Computed values

Ca2Zn2AsPH2 (Cm) / PBEsol / volume: 16.8 A^3/atom
ZnCu3O4 (Pm-3m) / vdW-DF-C09 / volume: 9.3 A^3/atom
PdNi4 (I4/mmm) / PET-OMat-S (machine-learned potential) / volume: 11.8 A^3/atom
BaFeRhP2 (I-4m2) / SevenNet-0 (machine-learned potential) / volume: 19.4 A^3/atom
SrCaSnO4 (Cmcm) / PBEsol / volume: 14.3 A^3/atom
Be3CdS4 (P-43m) / r2SCAN / volume: 17.0 A^3/atom
Ag2Cu (P4/nmm) / PBEsol / volume: 14.9 A^3/atom
Ti5Ir6Zn (Immm) / PBEsol / volume: 14.4 A^3/atom
Ir2Rh (Immm) / PBEsol / volume: 13.8 A^3/atom
Y2ScN3 (P-3m1) / r2SCAN / volume: 13.6 A^3/atom
Hf4MoGe3 (I4/mcm) / r2SCAN / volume: 17.9 A^3/atom
In4Al2B2SbAs7 (Cm) / r2SCAN / volume: 23.8 A^3/atom
ordered Ga0.2Al0.8As (I-4m2) / r2SCAN / volume: 22.9 A^3/atom
BaZnO2 (Pna2_1) / r²SCAN+D3(BJ) / volume: 16.8 A^3/atom; vs measured: BaZnO2 (P3121): volume 17.00 Å³/atom (diffraction)
ZnAs4 (P2_1/c) / MACE-MPA-0 (machine-learned potential) / volume: 22.4 A^3/atom
Ba2AuN (R3m) / SevenNet-l3i5 (machine-learned potential) / volume: 29.5 A^3/atom
Pt2Co3Rh5Ni6 (Fmm2) / SevenNet-0 (machine-learned potential) / volume: 12.7 A^3/atom
Mo4Rh2AlNi (P4/mmm) / PET-OMat-S (machine-learned potential) / volume: 14.5 A^3/atom
LaMnTiGe2 (I-4m2) / MACE-MPA-0 (machine-learned potential) / volume: 19.8 A^3/atom
Ca4TeSF4 (Cmmm) / PBEsol (remark: doubtful: it relaxed to a cell whose proportions differ from the given one's by over 8%) / volume: 17.7 A^3/atom
CaMgTi2O6 (Pmn2_1) / PBEsol / volume: 10.4 A^3/atom
Ni2Si (I4/mmm) / optB88-vdW / volume: 12.5 A^3/atom; vs measured: Ni2Si (P63/mmc): volume 10.51 Å³/atom (diffraction)
BaIn2Te4 (I422) / r2SCAN / volume: 38.6 A^3/atom
Lu2Ge2O7 (C2/m) / SevenNet-0 (machine-learned potential) / volume: 13.8 A^3/atom; vs measured: Lu2Ge2O7 (P41212): volume 12.57 Å³/atom (diffraction)